First-principles data

As measured, PdS2 (Pbca) has a formation enthalpy of -81 kJ/mol (298 K, thermochemical tables). At the MACE-MPA-0 (a learned potential that was trained on PBE), at its own relaxed structure and not DFT's level, orthorhombic PdS2 (Pbca) shows a formation energy of -0.27 eV per atom.
When Sb2Se3 (Pnma) is measured, a = 11.788, b = 3.979, c = 11.635 Å (300 K, powder XRD, on the paper's own axes). According to r2SCAN-L, orthorhombic Sb2Se3 (Pnma) has a lattice constant a of 12.449 Å, a lattice constant b of 4.007 Å and a lattice constant c of 11.839 Å.
Experimentally, Co2MnGe (Fm-3m) has a formation enthalpy of -127 kJ/mol (give or take 0.031, at 298 K, by direct synthesis calorimetry). According to revPBE+D3, Co2MnGe (Fm-3m) has a formation energy of -0.34 eV per atom.
According to r2SCAN0, Cs2CuNbSe4 (No. 70) (at the r2SCAN+rVV10 geometry) has a calculated band gap of 3.42 eV.
As measured, K2Mn(SO4)2(H2O)2 (phase not stated) has a formation enthalpy of -743.7 kcal/mol, or -1.697 eV/atom (298 K). According to revPBE, K2Mn(SO4)2·2H2O (P-1) (remark: it relaxed far from the starting structure) has a formation energy of -1.36 eV per atom.
At the HSE06 hybrid DFT level, Bi2CaMg2 (No. 164) shows a calculated least direct gap of 1.06 eV.
In the lab, MgO5Te2 (Pbcn) shows a = 7.239, b = 10.658, c = 5.988 Å (295 K, diffraction, on the paper's own axes). At the r2SCAN meta-GGA level, MgO5Te2 (No. 60) shows a lattice constant a of 7.291 Å, a lattice constant b of 10.697 Å and a lattice constant c of 5.988 Å.
Measurements on AlLiO6Si2 (C2/c) find a volume of 9.73 Å³/atom (293 K, diffraction). At the r2SCAN meta-GGA level, spodumene (AlLiO6Si2) shows a volume of 9.7 Å³ per atom.